8H hexagonal perovskite Ta₃Ba₄LiO₁₂ was studied in r2SCAN0 (remark: of the electrons alone, at long wavelengths), where its optical refractive index equals 1.99 and its optical birefringence equals 0.0560.
cubic BAs (F4̄3m, no. 216) was studied in r²SCAN (remark: of the electrons alone, at long wavelengths), where its optical refractive index equals 3.05 and its optical birefringence equals 0.000. Measurements on it find a refractive index of 3.04 (at 908 nm, Fabry-Perot interference).